Relaxed structures from a DFT study of Ba on Ta's site in LiTaO3 (R3c)

They can include metastable forms and reference structures, such as a clean host or a free molecule. Learned potentials proposed many of the starting structures, and made any amorphous part.

A periodic cell (BaLi16O48Ta15, charge -3), relaxed in r2SCAN with forces of up to 0.15 eV/Å left:
80
Lattice="5.1374 -8.8982 0 -5.1374 -8.8982 0 -5.1374 -2.9661 -9.201" pbc="T T T"
Li -5.151 -11.833 -9.186
Li -2.581 -7.451 -9.185
Li -7.665 -7.415 -9.181
Li 0.003 -11.864 -8.913
Ta -5.136 -14.834 -8.487
Ta -7.705 -10.371 -8.48
Ta -2.575 -10.392 -8.477
Ta -5.121 -5.937 -8.481
O -4.221 -19.324 -7.699
O -1.702 -11.793 -7.69
O -4.338 -4.484 -7.694
O -4.15 -16.179 -7.554
O -6.792 -15.009 -7.555
O -4.456 -13.302 -7.561
O -1.927 -8.8 -7.552
O -1.682 -15.071 -7.547
O -6.656 -11.723 -7.543
O -4.22 -10.57 -7.519
O -7.039 -8.856 -7.523
O -4.145 -7.273 -7.519
Li -2.517 -13.353 -6.873
Li -5.136 -8.897 -6.914
Li -0.027 -8.94 -6.873
Li -2.577 -4.407 -6.869
Ta -2.617 -16.289 -6.175
Ta -5.128 -11.927 -6.178
Ta -2.522 -7.382 -6.174
Ba 0.01 -11.875 -5.769
O -3.612 -17.681 -5.272
O -3.43 -12.088 -5.267
O -3.225 -5.821 -5.278
O -3.417 -14.907 -5.186
O -1.253 -13.775 -5.179
O -5.931 -13.305 -5.187
O -5.694 -10.353 -5.21
O -1.015 -9.832 -5.183
O -3.587 -8.659 -5.203
O -6.111 -7.682 -5.208
O -0.928 -7.391 -5.179
O -2.851 -3.093 -5.173
Li -2.691 -10.367 -4.561
Li -7.624 -10.265 -4.566
Li -5.07 -6.05 -4.571
Li 0.001 -5.932 -4.399
Ta -2.556 -13.42 -3.893
Ta -5.136 -8.902 -3.903
Ta -0.061 -8.875 -3.896
Ta -2.51 -4.404 -3.891
O -1.655 -18.032 -2.956
O 0.899 -13.507 -3.024
O -1.87 -11.821 -3.019
O 0.982 -10.267 -3.015
O -4.102 -10.219 -2.955
O -4.507 -7.34 -2.963
O -4.26 -13.562 -2.926
O 0.667 -7.333 -2.923
O -1.54 -5.811 -2.925
O -1.65 -14.697 -2.759
O -1.626 -9.028 -2.767
O -1.852 -2.98 -2.758
Li 0.005 -11.866 -2.225
Li -2.54 -7.352 -2.199
Li 2.506 -7.424 -2.193
Li 0.049 -3.016 -2.197
Ta -0.004 -14.841 -1.594
Ta -2.566 -10.375 -1.592
Ta 2.577 -10.387 -1.592
Ta 0.002 -5.936 -1.606
O -3.577 -11.763 -0.715
O 1.888 -8.819 -0.712
O -3.441 -6.118 -0.712
O -0.963 -16.143 -0.612
O -0.616 -13.284 -0.641
O 1.548 -11.696 -0.635
O -0.918 -10.612 -0.633
O -3.22 -8.892 -0.614
O -1 -7.266 -0.644
O 1.649 -6.137 -0.637
O -0.648 -4.408 -0.637
O -0.949 -1.665 -0.607

A periodic cell (BaLi16O48Ta15, charge -1), relaxed in r2SCAN with forces of up to 0.16 eV/Å left:
80
Lattice="5.1374 -8.8982 0 -5.1374 -8.8982 0 -5.1374 -2.9661 -9.201" pbc="T T T"
Li -7.671 -7.414 -9.157
Li -0.002 -11.879 -8.9
Ta -5.171 -14.859 -8.507
Ta -2.594 -10.329 -8.531
Ta -5.08 -5.96 -8.494
Ta -7.763 -10.383 -8.41
Li -2.601 -13.382 -7.974
O -1.694 -11.743 -7.786
O -4.312 -4.49 -7.714
O -4.239 -19.424 -7.596
O -4.492 -13.268 -7.603
O -1.911 -8.802 -7.557
O -4.126 -16.124 -7.524
O -6.795 -14.999 -7.546
O -6.695 -11.723 -7.487
O -4.232 -10.536 -7.545
O -7.091 -8.822 -7.505
O -4.133 -7.295 -7.513
O -1.594 -14.95 -7.425
Li -5.172 -8.872 -6.895
Li -0.049 -9.066 -6.798
Li -2.62 -4.392 -6.819
Ta -5.147 -11.894 -6.274
Ta -2.609 -16.248 -6.166
Ta -2.513 -7.397 -6.196
Ba -0.303 -12.286 -5.793
O -3.389 -11.978 -5.287
O -3.174 -5.823 -5.272
O -3.566 -17.594 -5.202
O -3.334 -14.768 -5.169
O -5.931 -13.221 -5.18
O -5.719 -10.351 -5.231
O -0.826 -10.007 -5.205
O -3.571 -8.649 -5.179
O -6.086 -7.69 -5.243
O -0.918 -7.493 -5.206
O -3.099 -3.143 -5.185
Li -7.697 -10.326 -4.674
Li -4.835 -6.347 -4.622
Li -2.578 -10.235 -4.524
Li -0.062 -5.992 -4.452
O -1.101 -14.128 -4.176
Ta -2.89 -13.221 -3.922
Ta -5.165 -8.95 -3.911
Ta -0.034 -8.923 -3.911
Ta -2.503 -4.357 -3.902
O -1.936 -11.811 -3.005
O 0.986 -10.277 -2.963
O -4.528 -7.332 -2.965
O -1.667 -17.985 -2.948
O -1.644 -14.638 -2.887
O -4.351 -13.461 -2.858
O 1.008 -13.488 -2.879
O -4.14 -10.22 -2.926
O 0.631 -7.314 -2.939
O -1.544 -5.817 -2.923
O -1.658 -9.071 -2.843
O -1.821 -2.915 -2.833
Li 2.47 -7.454 -2.255
Li -2.542 -7.416 -2.27
Li -0.052 -11.871 -2.236
Li -0.029 -2.938 -2.106
Ta 0.121 -14.835 -1.582
Ta -2.583 -10.351 -1.579
Ta 2.564 -10.374 -1.639
Ta -0.09 -6.004 -1.569
O -1.007 -16.058 -0.694
O -0.604 -13.275 -0.66
O -3.581 -11.766 -0.721
O -0.926 -10.613 -0.653
O 1.883 -8.826 -0.713
O 1.657 -6.113 -0.718
O 1.605 -11.651 -0.552
O -3.223 -8.858 -0.608
O -1.008 -7.315 -0.593
O -3.418 -6.126 -0.633
O -0.679 -4.438 -0.598
O -0.979 -1.69 -0.584
Li -2.573 -13.375 -0.055
Li -0.007 -8.919 -0.05

A periodic cell (BaLi16O48Ta15, charge +1), relaxed in r2SCAN with forces of up to 0.17 eV/Å left:
80
Lattice="5.1374 -8.8982 0 -5.1374 -8.8982 0 -5.1374 -2.9661 -9.201" pbc="T T T"
Li -5.146 -11.86 -9.102
Li -0.064 -11.804 -8.917
Ta -7.743 -10.484 -8.485
Ta -2.628 -10.404 -8.542
Ta -5.144 -5.863 -8.529
Ta -5.15 -14.826 -8.445
O -1.698 -11.773 -7.739
O -4.216 -19.346 -7.619
O -1.674 -15.126 -7.629
O -1.99 -8.808 -7.643
O -4.239 -7.336 -7.57
O -4.423 -4.506 -7.553
O -6.779 -15.049 -7.481
O -4.449 -13.306 -7.522
O -6.673 -11.736 -7.504
O -4.24 -10.618 -7.538
O -6.973 -8.929 -7.521
O -4.138 -16.139 -7.445
Li -5.214 -17.773 -7.167
Li -2.55 -13.393 -7.145
Li -5.117 -9.029 -6.863
Li -2.618 -4.373 -6.808
Ta -2.781 -7.411 -6.353
Ta -2.479 -16.498 -6.331
Ta -5.095 -11.922 -6.152
Ba -0.209 -11.794 -5.731
O -1.609 -13.908 -5.362
O -2.89 -14.684 -5.285
O -0.933 -9.391 -5.34
O -3.627 -8.735 -5.259
O -1.004 -7.896 -5.282
O -3.537 -17.585 -5.162
O -5.947 -13.306 -5.184
O -3.412 -12.007 -5.175
O -5.731 -10.376 -5.195
O -6.047 -7.675 -5.233
O -3.176 -5.933 -5.241
O -3.038 -3.193 -5.213
Li -7.593 -10.404 -4.558
Li -2.724 -10.236 -4.504
Li -5.118 -6.077 -4.487
Li -0.057 -5.881 -4.318
Ta -5.153 -8.91 -3.886
Ta -2.53 -4.412 -3.907
Ta -2.653 -13.245 -3.699
Ta 0.146 -8.825 -3.69
O 0.879 -13.541 -3.047
O -1.769 -11.726 -3.002
O 1.008 -10.336 -3
O -4.515 -7.346 -2.958
O 0.764 -7.219 -3.001
O -1.496 -5.862 -2.977
O -1.66 -18.036 -2.948
O -4.298 -13.48 -2.908
O -4.049 -10.192 -2.944
O -1.62 -14.567 -2.814
O -1.524 -9.042 -2.786
O -1.884 -2.967 -2.806
Li -2.558 -7.368 -2.305
Li -2.523 -16.237 -2.204
Li -0.009 -2.929 -2.23
Li 0.067 -11.916 -2.136
Ta 0.048 -14.84 -1.58
Ta -2.549 -10.36 -1.554
Ta 2.593 -10.39 -1.572
Ta -0.089 -5.928 -1.53
O 1.842 -8.823 -0.762
O -1.002 -16.123 -0.672
O -3.545 -11.752 -0.69
O -3.43 -6.12 -0.668
O 1.62 -6.128 -0.696
O -0.69 -4.385 -0.669
O -0.566 -13.28 -0.612
O 1.563 -11.673 -0.6
O -0.928 -10.6 -0.569
O -3.243 -8.879 -0.606
O -0.999 -7.3 -0.625
O -0.901 -1.647 -0.627
Li -2.525 -13.434 -0.105
Li -2.553 -4.403 -0.084

A periodic cell (BaLi16O48Ta15, charge +3), relaxed in r2SCAN with forces of up to 0.17 eV/Å left:
80
Lattice="5.1374 -8.8982 0 -5.1374 -8.8982 0 -5.1374 -2.9661 -9.201" pbc="T T T"
Li -0.008 -11.866 -8.915
Ta -7.748 -10.432 -8.535
Ta -2.522 -10.4 -8.53
Ta -5.155 -5.885 -8.532
Ta -5.145 -14.837 -8.411
O -4.197 -19.356 -7.62
O -1.662 -15.123 -7.609
O -1.699 -11.758 -7.617
O -6.635 -11.682 -7.608
O -4.234 -10.502 -7.552
O -6.98 -8.892 -7.554
O -1.984 -8.808 -7.614
O -4.21 -7.322 -7.554
O -4.391 -4.502 -7.607
O -4.144 -16.139 -7.407
O -6.773 -15.05 -7.416
O -4.512 -13.319 -7.412
Li -5.194 -17.783 -7.1
Li -2.554 -13.412 -7.099
Li -7.667 -13.314 -7.089
Li -5.143 -8.901 -6.866
Ta -2.486 -16.511 -6.309
Ta -5.023 -11.701 -6.308
Ta -2.781 -7.406 -6.307
Ba -0.002 -11.868 -5.745
O -2.877 -14.668 -5.295
O -1.606 -13.867 -5.328
O -6.41 -12.969 -5.289
O -0.93 -9.474 -5.329
O -0.993 -7.974 -5.285
O -2.602 -3.374 -5.326
O -3.527 -17.633 -5.161
O -3.532 -12.042 -5.157
O -5.757 -10.309 -5.224
O -3.619 -8.738 -5.226
O -6.052 -7.667 -5.223
O -3.224 -5.94 -5.165
Li -0.059 -14.997 -4.484
Li -7.535 -10.35 -4.479
Li -2.695 -10.257 -4.479
Li -0.039 -5.936 -4.314
Ta -5.145 -8.902 -3.864
Ta -2.68 -13.259 -3.689
Ta 0.138 -8.865 -3.687
Ta -2.615 -4.595 -3.682
O -4.39 -13.527 -2.998
O 0.759 -13.5 -3.034
O -1.801 -11.731 -3.024
O 1.022 -10.39 -3.027
O 0.755 -7.246 -3.001
O -1.521 -5.941 -2.997
O -1.665 -18.084 -2.936
O -4.066 -10.199 -2.939
O -4.55 -7.321 -2.942
O -1.674 -14.581 -2.772
O -1.511 -9.08 -2.772
O -1.964 -3.061 -2.775
Li -2.572 -7.467 -2.256
Li -0.041 -2.948 -2.251
Li -2.533 -16.296 -2.248
Li -0.007 -11.871 -2.088
Ta -0.013 -14.845 -1.544
Ta -2.574 -10.384 -1.548
Ta 2.568 -10.391 -1.543
Ta -0.004 -5.94 -1.506
O -3.558 -11.787 -0.708
O 1.84 -8.838 -0.709
O -0.998 -7.288 -0.676
O -3.444 -6.086 -0.704
O 1.658 -6.123 -0.672
O -0.678 -4.407 -0.674
O -0.992 -16.184 -0.637
O -0.598 -13.306 -0.558
O 1.538 -11.67 -0.552
O -0.954 -10.637 -0.55
O -3.241 -8.865 -0.634
O -0.921 -1.671 -0.63
Li -2.541 -13.405 -0.032
Li -0.07 -8.901 -0.033
Li -2.538 -4.398 -0.029

A periodic cell (BaLi16O48Ta15, charge -2, atomic moments summing to 0.9 μB), relaxed in r2SCAN with forces of up to 0.18 eV/Å left:
80
Lattice="5.1374 -8.8982 0 -5.1374 -8.8982 0 -5.1374 -2.9661 -9.201" pbc="T T T"
Li -5.14 -11.853 -9.157
Li -2.571 -7.452 -9.164
Li -0.025 -11.878 -8.875
Ta -5.135 -14.84 -8.474
Ta -7.734 -10.402 -8.452
Ta -2.575 -10.379 -8.477
Ta -5.101 -5.945 -8.495
O -1.695 -11.777 -7.688
O -4.362 -4.487 -7.674
O -4.221 -19.37 -7.623
O -1.681 -15.103 -7.602
O -6.792 -15.003 -7.551
O -4.146 -16.167 -7.524
O -4.457 -13.301 -7.549
O -6.657 -11.724 -7.525
O -4.219 -10.575 -7.513
O -7.032 -8.876 -7.505
O -1.932 -8.796 -7.549
O -4.138 -7.278 -7.521
Li -2.54 -13.368 -6.96
Li -5.104 -8.905 -6.89
Li -2.59 -4.4 -6.856
Li -0.04 -8.964 -6.842
Ta -2.551 -16.338 -6.22
Ta -5.115 -11.917 -6.174
Ta -2.525 -7.372 -6.168
Ba -0.066 -11.975 -5.714
O -1.392 -13.88 -5.31
O -3.238 -5.822 -5.273
O -3.58 -17.635 -5.249
O -3.295 -14.865 -5.171
O -5.933 -13.292 -5.176
O -3.42 -12.072 -5.235
O -5.696 -10.353 -5.203
O -0.935 -9.846 -5.207
O -3.568 -8.669 -5.194
O -6.072 -7.687 -5.222
O -0.921 -7.391 -5.181
O -2.899 -3.1 -5.184
Li -7.629 -10.281 -4.566
Li -2.651 -10.32 -4.571
Li -5.087 -6.083 -4.545
Li 0 -5.936 -4.4
Ta -5.123 -8.915 -3.889
Ta -0.044 -8.865 -3.892
Ta -2.506 -4.395 -3.894
Ta -2.646 -13.36 -3.797
O -1.645 -18.022 -2.951
O 0.883 -13.507 -3.046
O -1.835 -11.816 -3.022
O 0.99 -10.249 -3.006
O -4.508 -7.342 -2.95
O -4.281 -13.516 -2.911
O -4.091 -10.226 -2.943
O 0.676 -7.293 -2.944
O -1.538 -5.808 -2.917
O -1.638 -14.651 -2.802
O -1.629 -9.034 -2.787
O -1.867 -2.969 -2.77
Li 0.034 -11.854 -2.187
Li -2.556 -7.359 -2.22
Li 2.524 -7.406 -2.207
Li 0.006 -2.972 -2.169
Ta 0.012 -14.831 -1.59
Ta -2.558 -10.353 -1.574
Ta 2.575 -10.371 -1.584
Ta -0.036 -5.979 -1.57
O -3.56 -11.76 -0.715
O 1.886 -8.81 -0.708
O -3.451 -6.124 -0.676
O -0.644 -4.415 -0.65
O -0.976 -16.12 -0.625
O -0.609 -13.276 -0.639
O 1.546 -11.684 -0.632
O -0.915 -10.603 -0.627
O -3.225 -8.883 -0.598
O -1.008 -7.291 -0.622
O 1.642 -6.128 -0.646
O -0.938 -1.669 -0.618
Li -2.523 -4.422 -0.002

A periodic cell (BaLi16O48Ta15, atomic moments summing to 0.9 μB), relaxed in r2SCAN with forces of up to 0.20 eV/Å left:
80
Lattice="5.1374 -8.8982 0 -5.1374 -8.8982 0 -5.1374 -2.9661 -9.201" pbc="T T T"
Li -2.544 -7.479 -9.2
Li -5.131 -11.857 -9.121
Li -0.061 -11.851 -8.905
Ta -5.149 -14.833 -8.458
Ta -7.753 -10.481 -8.487
Ta -2.597 -10.383 -8.516
Ta -5.095 -5.926 -8.516
O -1.687 -11.772 -7.732
O -4.202 -19.356 -7.594
O -1.663 -15.131 -7.638
O -1.951 -8.799 -7.604
O -4.406 -4.493 -7.615
O -4.128 -16.148 -7.486
O -6.785 -15.018 -7.518
O -4.449 -13.305 -7.534
O -6.665 -11.736 -7.518
O -4.22 -10.604 -7.523
O -6.953 -8.935 -7.537
O -4.149 -7.297 -7.539
Li -2.544 -13.395 -7.181
Li -5.055 -8.967 -6.874
Li -0.047 -8.925 -6.947
Li -2.607 -4.395 -6.826
Ta -2.473 -16.5 -6.352
Ta -5.105 -11.919 -6.163
Ta -2.62 -7.41 -6.233
Ba -0.173 -11.945 -5.725
O -1.676 -13.943 -5.375
O -2.945 -14.733 -5.266
O -0.942 -9.715 -5.291
O -6.041 -7.684 -5.25
O -3.229 -5.879 -5.263
O -3.556 -17.579 -5.218
O -5.946 -13.307 -5.187
O -3.432 -12.027 -5.173
O -5.726 -10.37 -5.198
O -3.598 -8.711 -5.231
O -0.95 -7.555 -5.189
O -2.992 -3.157 -5.219
Li -7.634 -10.353 -4.558
Li -2.677 -10.254 -4.534
Li -5.109 -6.102 -4.508
Li -0.097 -5.949 -4.384
Ta -5.148 -8.916 -3.89
Ta -2.526 -4.399 -3.911
Ta 0.041 -8.811 -3.8
Ta -2.675 -13.248 -3.7
O 0.871 -13.52 -3.058
O -1.662 -18.02 -2.958
O -1.789 -11.74 -2.993
O 0.983 -10.271 -3.031
O -4.522 -7.34 -2.963
O 0.729 -7.24 -2.998
O -4.312 -13.478 -2.902
O -4.072 -10.202 -2.941
O -1.524 -5.83 -2.948
O -1.629 -14.578 -2.828
O -1.582 -9.026 -2.789
O -1.892 -2.957 -2.807
Li -2.576 -7.352 -2.296
Li 0.067 -11.872 -2.158
Li 2.575 -7.361 -2.218
Li -0.028 -2.927 -2.197
Ta 0.029 -14.829 -1.587
Ta 2.585 -10.369 -1.583
Ta -2.549 -10.349 -1.564
Ta -0.074 -5.955 -1.545
O -0.998 -16.117 -0.668
O -3.548 -11.755 -0.708
O 1.862 -8.811 -0.737
O -3.443 -6.122 -0.674
O 1.626 -6.125 -0.676
O -0.672 -4.405 -0.662
O -0.588 -13.272 -0.628
O 1.541 -11.668 -0.634
O -0.929 -10.587 -0.586
O -3.259 -8.882 -0.599
O -1.003 -7.309 -0.636
O -0.927 -1.673 -0.631
Li -2.549 -4.39 -0.109

A periodic cell (BaLi16O48Ta15, charge +2, atomic moments summing to 0.9 μB), relaxed in r2SCAN with forces of up to 0.16 eV/Å left:
80
Lattice="5.1374 -8.8982 0 -5.1374 -8.8982 0 -5.1374 -2.9661 -9.201" pbc="T T T"
Li -5.163 -11.867 -9.132
Li -0.042 -11.826 -8.921
Ta -7.748 -10.461 -8.503
Ta -2.596 -10.404 -8.522
Ta -5.145 -5.873 -8.532
Ta -5.146 -14.826 -8.43
O -1.69 -11.77 -7.686
O -4.211 -19.349 -7.617
O -1.666 -15.123 -7.621
O -1.988 -8.811 -7.626
O -4.227 -7.335 -7.566
O -4.404 -4.51 -7.571
O -6.777 -15.052 -7.458
O -4.474 -13.307 -7.481
O -6.665 -11.717 -7.543
O -4.239 -10.594 -7.525
O -6.976 -8.915 -7.53
O -4.137 -16.136 -7.434
Li -5.204 -17.775 -7.142
Li -2.559 -13.405 -7.14
Li -5.124 -8.982 -6.858
Li -2.575 -4.416 -6.885
Ta -2.48 -16.499 -6.322
Ta -2.781 -7.409 -6.335
Ta -5.097 -11.837 -6.193
Ba -0.125 -11.833 -5.746
O -2.893 -14.674 -5.287
O -1.619 -13.886 -5.346
O -0.933 -9.435 -5.333
O -1.002 -7.937 -5.284
O -2.898 -3.201 -5.284
O -3.535 -17.591 -5.16
O -6.097 -13.202 -5.185
O -3.469 -12.02 -5.16
O -5.748 -10.336 -5.204
O -3.627 -8.733 -5.247
O -6.048 -7.662 -5.226
O -3.194 -5.928 -5.218
Li -7.58 -10.346 -4.519
Li -2.711 -10.241 -4.49
Li -5.139 -6.079 -4.493
Li -0.045 -5.833 -4.345
Ta -5.147 -8.896 -3.873
Ta -2.53 -4.509 -3.798
Ta -2.662 -13.243 -3.69
Ta 0.14 -8.83 -3.69
O 0.845 -13.503 -3.072
O -1.78 -11.72 -3.013
O 1.019 -10.348 -3.017
O -4.525 -7.323 -2.954
O 0.756 -7.218 -3
O -1.517 -5.896 -2.977
O -1.657 -18.046 -2.936
O -4.336 -13.5 -2.941
O -4.057 -10.187 -2.94
O -1.639 -14.568 -2.793
O -1.521 -9.05 -2.78
O -1.917 -3.007 -2.794
Li -2.577 -7.416 -2.274
Li -2.525 -16.261 -2.221
Li -0.016 -2.927 -2.238
Li 0.041 -11.887 -2.121
Ta 0.015 -14.842 -1.563
Ta 2.583 -10.385 -1.56
Ta -2.556 -10.364 -1.55
Ta -0.037 -5.937 -1.508
O -3.55 -11.765 -0.702
O 1.845 -8.825 -0.734
O -3.438 -6.105 -0.683
O 1.642 -6.123 -0.674
O -0.684 -4.397 -0.673
O -0.999 -16.139 -0.649
O -0.576 -13.282 -0.599
O 1.554 -11.667 -0.583
O -0.935 -10.61 -0.563
O -3.243 -8.868 -0.62
O -0.993 -7.293 -0.639
O -0.91 -1.655 -0.626
Li -2.524 -13.408 -0.072
Li -2.55 -4.399 -0.06

A periodic cell (BaLi16O48Ta15, charge +1), relaxed in r2SCAN with forces of up to 0.21 eV/Å left:
80
Lattice="5.1374 -8.8982 0 -5.1374 -8.8982 0 -5.1374 -2.9661 -9.201" pbc="T T T"
Li -2.538 -7.456 -9.175
Li -5.144 -11.896 -9.076
Li -0.066 -11.943 -8.916
Ta -5.121 -6.02 -8.576
Ta -5.115 -14.873 -8.478
Ta -7.769 -10.481 -8.454
Ta -2.558 -10.447 -8.407
O -4.424 -4.521 -7.77
O -6.793 -15.097 -7.575
O -1.674 -15.138 -7.643
O -1.644 -11.814 -7.614
O -4.144 -7.324 -7.562
O -4.197 -19.376 -7.529
O -4.123 -16.179 -7.506
O -4.497 -13.341 -7.493
O -4.215 -10.665 -7.454
O -6.948 -8.963 -7.5
O -1.91 -8.862 -7.479
Li -7.698 -13.458 -7.434
O -6.767 -11.778 -7.407
Li -2.55 -13.407 -7.103
Li -5.051 -8.986 -6.843
Li -0.023 -8.999 -6.783
Ta -2.469 -16.482 -6.365
Ta -2.551 -7.466 -6.244
Ta -5.152 -11.955 -6.121
Ba 0.146 -12.1 -5.721
O -3.368 -5.817 -5.353
O -2.9 -14.705 -5.285
O -1.629 -13.912 -5.338
O -3.627 -17.495 -5.229
O -5.721 -10.377 -5.189
O -0.845 -9.975 -5.176
O -3.583 -8.705 -5.205
O -6.072 -7.734 -5.221
O -6.077 -13.333 -5.141
O -3.508 -12.1 -5.114
O -1.014 -7.402 -5.143
Li -2.44 -18.841 -4.584
Li -2.627 -10.346 -4.62
Li -0.125 -15.049 -4.439
Li 0.023 -5.966 -4.383
O -2.775 -2.841 -4.318
Ta -5.103 -8.949 -3.868
Ta -0.119 -8.861 -3.878
Ta -2.549 -4.818 -3.938
Ta -2.671 -13.275 -3.667
O 0.871 -13.622 -3.032
O -1.779 -11.787 -2.954
O -2.045 -2.981 -3.013
O -1.665 -18.042 -2.947
O -4.328 -13.557 -2.906
O -4.093 -10.267 -2.934
O 0.927 -10.153 -2.894
O -4.523 -7.383 -2.921
O 0.671 -7.258 -2.949
O -1.635 -14.648 -2.813
O -1.688 -9.028 -2.784
O -1.611 -5.934 -2.827
Li 2.547 -7.393 -2.269
Li 0.088 -11.913 -2.189
Li -0.006 -2.966 -2.226
Li -2.625 -7.462 -2.125
Ta -2.552 -10.378 -1.565
Ta 2.482 -10.29 -1.577
Ta -0.012 -14.887 -1.54
Ta 0.028 -6.071 -1.49
O -0.989 -1.793 -0.751
O -3.553 -11.808 -0.742
O 1.523 -11.7 -0.662
O -0.691 -4.454 -0.732
O -1.008 -16.182 -0.596
O -0.606 -13.313 -0.626
O -3.248 -8.911 -0.564
O 1.854 -8.817 -0.62
O -0.977 -7.356 -0.556
O -3.465 -6.174 -0.637
O 1.663 -6.144 -0.567
O -0.958 -10.598 -0.544
Li -2.558 -4.432 -0.185

A periodic cell (BaLi16O48Ta15, charge -3), relaxed in r2SCAN with forces of up to 0.14 eV/Å left:
80
Lattice="5.1374 -8.8982 0 -5.1374 -8.8982 0 -5.1374 -2.9661 -9.201" pbc="T T T"
Li -5.181 -11.859 -9.159
Li -2.58 -7.438 -9.187
Li -2.526 -16.274 -9.069
Li 0.005 -11.845 -8.858
Ta -5.146 -14.856 -8.456
Ta -2.594 -10.351 -8.454
Ta -5.084 -5.926 -8.526
Ta -7.726 -10.307 -8.382
O -1.7 -11.761 -7.693
O -4.349 -4.482 -7.674
O -4.229 -19.382 -7.599
O -1.707 -15.056 -7.647
O -4.486 -13.272 -7.573
O -4.116 -16.104 -7.479
O -6.803 -14.995 -7.524
O -6.665 -11.69 -7.495
O -4.228 -10.545 -7.485
O -1.93 -8.785 -7.527
O -4.171 -7.272 -7.507
O -7.084 -8.805 -7.442
Li -2.584 -13.295 -7.069
Li -5.179 -8.873 -6.829
Li 0.031 -8.947 -6.807
Li -2.596 -4.346 -6.84
Ta -5.121 -11.917 -6.168
Ta -2.566 -7.365 -6.153
Ta -2.519 -16.008 -6.072
Ba -0.149 -12.086 -5.702
O -1.481 -14.15 -5.33
O -3.401 -12.109 -5.284
O -3.557 -17.523 -5.197
O -6 -13.254 -5.169
O -5.7 -10.378 -5.168
O -0.889 -9.895 -5.198
O -3.575 -8.687 -5.18
O -6.059 -7.736 -5.185
O -3.269 -5.815 -5.249
O -3.676 -14.886 -5.093
O -0.994 -7.43 -5.14
O -2.981 -3.071 -5.145
Li -2.512 -19.11 -4.669
Li -2.606 -10.35 -4.52
Li -5.102 -6.108 -4.487
Li -0.188 -5.936 -4.35
Ta -2.666 -13.477 -3.883
Ta -5.13 -8.927 -3.864
Ta 0.029 -8.873 -3.938
Ta -2.548 -4.362 -3.87
O -1.877 -11.893 -3.079
O 0.846 -13.507 -3.022
O 1.004 -10.258 -2.983
O -1.644 -18.016 -2.918
O -4.278 -13.546 -2.884
O -4.103 -10.257 -2.936
O -4.495 -7.357 -2.916
O 0.622 -7.336 -2.855
O -1.572 -5.793 -2.899
O -1.648 -14.701 -2.781
O -1.626 -9.076 -2.807
O -1.865 -2.976 -2.744
Li -0.029 -11.851 -2.194
Li -2.535 -7.392 -2.18
Li 2.493 -7.419 -2.156
Li 0.037 -2.994 -2.185
Ta -0.003 -14.843 -1.574
Ta 2.558 -10.373 -1.57
Ta -2.554 -10.325 -1.589
Ta -0.049 -5.963 -1.56
O -3.571 -11.766 -0.713
O 1.875 -8.814 -0.682
O -0.989 -16.122 -0.601
O -0.623 -13.291 -0.606
O 1.54 -11.685 -0.611
O -0.92 -10.629 -0.641
O -3.209 -8.885 -0.589
O -1.033 -7.268 -0.589
O -3.471 -6.111 -0.643
O 1.631 -6.124 -0.62
O -0.665 -4.404 -0.636
O -0.943 -1.65 -0.607

A periodic cell (BaLi16O48Ta15, atomic moments summing to 0.9 μB), relaxed in r2SCAN with forces of up to 0.16 eV/Å left:
80
Lattice="5.1374 -8.8982 0 -5.1374 -8.8982 0 -5.1374 -2.9661 -9.201" pbc="T T T"
Li -5.149 -11.888 -9.102
Li -0.031 -11.908 -8.912
Ta -5.115 -14.88 -8.478
Ta -7.737 -10.383 -8.453
Ta -5.166 -6.016 -8.544
Ta -2.558 -10.459 -8.394
Li -7.675 -13.4 -7.9
O -4.421 -4.519 -7.786
O -4.232 -19.336 -7.632
O -6.812 -15.08 -7.573
O -1.699 -15.097 -7.588
O -1.638 -11.799 -7.583
O -4.15 -16.2 -7.516
O -4.523 -13.337 -7.5
O -4.232 -10.662 -7.469
O -7.015 -8.886 -7.482
O -1.925 -8.859 -7.48
O -4.17 -7.321 -7.543
O -6.805 -11.749 -7.399
Li -2.512 -13.348 -6.863
Li -5.114 -8.972 -6.861
Li -0.028 -8.982 -6.796
Ta -2.557 -7.449 -6.251
Ta -2.552 -16.347 -6.233
Ta -5.183 -11.963 -6.135
Ba 0.357 -12.014 -5.775
O -1.317 -13.713 -5.27
O -3.366 -5.859 -5.295
O -3.643 -17.595 -5.244
O -3.199 -14.814 -5.2
O -3.526 -12.118 -5.163
O -5.724 -10.366 -5.207
O -0.867 -10.012 -5.175
O -3.591 -8.707 -5.207
O -6.109 -7.714 -5.182
O -1.008 -7.431 -5.159
O -6.079 -13.337 -5.126
Li -2.632 -10.401 -4.662
Li -2.403 -18.843 -4.588
Li -0.103 -14.999 -4.466
Li 0.094 -5.985 -4.461
O -2.711 -2.839 -4.237
Ta -5.098 -8.943 -3.878
Ta -0.124 -8.892 -3.89
Ta -2.534 -4.831 -3.92
Ta -2.635 -13.36 -3.78
O 0.891 -13.62 -3.004
O -1.823 -11.832 -2.979
O -1.666 -18.063 -2.943
O -4.295 -13.588 -2.912
O -4.119 -10.283 -2.938
O 0.91 -10.182 -2.878
O -4.513 -7.403 -2.907
O 0.664 -7.309 -2.929
O -1.992 -3.007 -2.94
O -1.626 -14.691 -2.808
O -1.699 -9.041 -2.802
O -1.605 -5.958 -2.822
Li 0.06 -11.928 -2.209
Li 2.545 -7.413 -2.249
Li 0.031 -3.011 -2.219
Li -2.615 -7.479 -2.105
Ta -2.569 -10.4 -1.607
Ta 2.484 -10.302 -1.568
Ta -0.025 -14.89 -1.549
Ta 0.051 -6.052 -1.516
O -3.563 -11.795 -0.715
O -3.454 -6.165 -0.671
O -0.687 -4.449 -0.717
O -1 -1.791 -0.725
O -1.004 -16.191 -0.587
O -0.621 -13.321 -0.627
O 1.513 -11.708 -0.649
O -3.201 -8.934 -0.556
O 1.858 -8.821 -0.618
O -0.968 -7.331 -0.556
O 1.672 -6.147 -0.575
O -0.988 -10.611 -0.534
Li -2.561 -4.451 -0.076
Li 2.583 -4.489 -0.001
